Calculated properties

| compound | symmetry | system | experimental value | method | volume [Å³ per atom] |
|---|---|---|---|---|---|
| NbSi5CGe5 | P3m1 | - | - | r²SCAN | 20 |
| ordered Ga1.5In0.5NAs | Pm | - | - | r²SCAN | 17 |
| Mg2CuAl | P63/mmc | - | - | SevenNet-l3i5 (machine-learned potential) | 17 |
| K2MgPbI6 | Fm-3m | - | - | GGA-PBEsol | 43 |
| BaAl2Ga2O7 | P63/m | P = 6 GPa | - | r2SCAN+rVV10+SOC | 12 |
| Ca2BiInS5 | Cmc21 | - | - | GGA-PBEsol | 23 |
| Ba2Fe2OSe2F2 | I4/mmm | - | volume 19.08 Å³/atom (293 K, diffraction) | CHGNet 0.3.0 (machine-learned potential) | 20 |
| Li2CuSbS4 | Pc | +1% equibiaxial strain in (001) | - | CHGNet 0.3.0 (machine-learned potential) | 21 |